BaMgIn₂ [Fm3̄m, No. 225] was studied in TPSS, where its formation energy per atom equals -0.29 eV atom⁻¹.

Within DFT-PBEsol, HfRh [Cmcm, No. 63] is found to have a formation energy per atom of -0.83 eV atom⁻¹. As measured, HfRh (Pm-3m) has a formation enthalpy of -192 kJ/mol (give or take 0.023).

Within DFT-PBEsol, Ta₂PdAuAl₂ [C2/m, No. 12] is found to have a formation energy per atom of -0.38 eV atom⁻¹.

Within hybrid DFT (HSE06), VTiRh₆ [P4/mmm, No. 123] is found to have a formation energy per atom of -0.66 eV atom⁻¹.

Within optB88-vdW, Sr3Ag2Cd2P4 [P-3m1] (remark: doubtful: it includes the strain energy of another functional's geometry) is found to have a formation energy per atom of -0.75 eV atom⁻¹.

Na₂CdCl₂Br₂ [I4/mmm, No. 139] was studied in WC, where its formation energy per atom equals -1.40 eV atom⁻¹.

Within RPA@r2SCAN, NaBeN [P6₃/mmc, No. 194] is found to have a formation energy per atom of -0.67 eV atom⁻¹.

Within MS0, SnPtS₄ [Imma, No. 74] (remark: doubtful: it includes the strain energy of another functional's geometry) is found to have a formation energy per atom of -0.42 eV atom⁻¹.

Within DFT (LDA), Mg₄ZnCdSe₆ [P1, No. 1] (remark: doubtful: it includes the strain energy of another functional's geometry) is found to have a formation energy per atom of -1.01 eV atom⁻¹.

PdMg₅ [P6̄2m, No. 189] was studied in SevenNet-0 (machine-learned potential), where its formation energy per atom equals -0.22 eV atom⁻¹.

RbYSeTe [R3m, No. 160] was studied in MS2 (remark: doubtful: it includes the strain energy of another functional's geometry), where its formation energy per atom equals -1.68 eV atom⁻¹.

Within SCAN, L12 PdAu₃ [Pm3̄m, No. 221] is found to have a formation energy per atom of -0.09 eV atom⁻¹. In the lab, PdAu3 (alloy, Fm-3m) shows a formation enthalpy of -32 kJ/mol (298 K, direct reaction calorimetry).

LaIrCu [P6̄m2, No. 187] was studied in PET-OMat-S (machine-learned potential), where its formation energy per atom equals -0.40 eV atom⁻¹.

Ga₃In₂As₄Sb [Imm2, No. 44] was studied in DFT (r2SCAN), where its formation energy per atom equals -0.35 eV atom⁻¹.

Pd₄Ge [Cmmm, No. 65] was studied in PET-OMat-S (machine-learned potential), where its formation energy per atom equals -0.34 eV atom⁻¹.

Sc₂AgZn [Cmcm, No. 63] was studied in hybrid DFT (HSE06), where its formation energy per atom equals -0.35 eV atom⁻¹.

Within DFT (r2SCAN), Rb₂NaTiOF₅ [I4mm, No. 107] is found to have a formation energy per atom of -3.31 eV atom⁻¹.

GaAl₃As₃Sb [P3m1, No. 156] was studied in DFT (r2SCAN), where its formation energy per atom equals -0.46 eV atom⁻¹.

Within DFT (r2SCAN), MgHg4STe4 [Imm2] is found to have a formation energy per atom of -0.40 eV atom⁻¹.

ThCr2Si2-type SrCo₂Si₂ was studied in DFT (LDA) (remark: doubtful: it includes the strain energy of another functional's geometry), where its formation energy per atom equals -0.63 eV atom⁻¹.

Within hybrid DFT (HSE06), Ti₆GaSn₂ [P6̄2m, No. 189] is found to have a formation energy per atom of -0.36 eV atom⁻¹.

Within DFT-PBEsol, Rh₃Ga [Pm3̄m, No. 221] is found to have a formation energy per atom of -0.26 eV atom⁻¹.

Within hybrid DFT (HSE06), BaCuSn₂ [R3̄m, No. 166] is found to have a formation energy per atom of -0.42 eV atom⁻¹.

Within r2SCAN+D3(BJ), Li₂CdSiS₂Te₂ [Fmm2, No. 42] is found to have a formation energy per atom of -0.87 eV atom⁻¹.

Ag₂HgSiTe₄ [Pmn2₁, No. 31] was studied in r2SCAN+D3(BJ) (remark: doubtful: it includes the strain energy of another functional's geometry), where its formation energy per atom equals -0.11 eV atom⁻¹.

Within rev-vdW-DF2, BaAs₃ [P2₁/c, No. 14] is found to have a formation energy per atom of -0.62 eV atom⁻¹.

Within DFT-PBEsol, WAgGa [P4/nmm, No. 129] is found to have a formation energy per atom of 0.07 eV atom⁻¹.

Within r2SCAN+D3(BJ), MoPd3Zn2 [P4/mmm] is found to have a formation energy per atom of -0.38 eV atom⁻¹.

Within DFT-PBEsol, Pt4GaSn [P4/mmm] is found to have a formation energy per atom of -0.39 eV atom⁻¹.

ErOF [P4/nmm] was studied in SevenNet-0 (machine-learned potential), where its formation energy per atom equals -3.77 eV atom⁻¹.

2H-AuAlO₂ was studied in hybrid DFT (HSE06) (remark: doubtful: it includes the strain energy of another functional's geometry), where its formation energy per atom equals -1.97 eV atom⁻¹.

Pb₃HgSn₂S₆ [C2/m, No. 12] was studied in SevenNet-l3i5 (machine-learned potential), where its formation energy per atom equals -0.42 eV atom⁻¹.